At the r²SCAN+D3(BJ) level, C2N2S2Se in Pnma (at 1 GPa) shows a lattice constant a of 9.503 Å, a lattice constant b of 12.64 Å, a lattice constant c of 4.199 Å, a density of 2.569 g/cm³, a mean distance to the nearest neighbour of 1.461 Å and a shortest distance from N to its first shell of neighbours of 1.163 Å. Experiment gives C2N2S2Se (Pnma) a = 9.89, b = 13.036, c = 4.423 Å (diffraction structure refinement, on the paper's own axes).

According to MGGAC, rhombohedral Rb$_2$MoWCl$_{12}$ in R$\bar{3}$m (+4.5% biaxial strain parallel to (0001)) has a magnetic moment of 0.13 μB per atom.

At the r²SCAN+rVV10 level, tetragonal FeRh$_2$Al in P4/mmm shows a magnetic moment of 1.12 μB per atom.

At the HSE level, BaZrTi2O7 in C2 shows a formation energy of -3.33 eV per atom.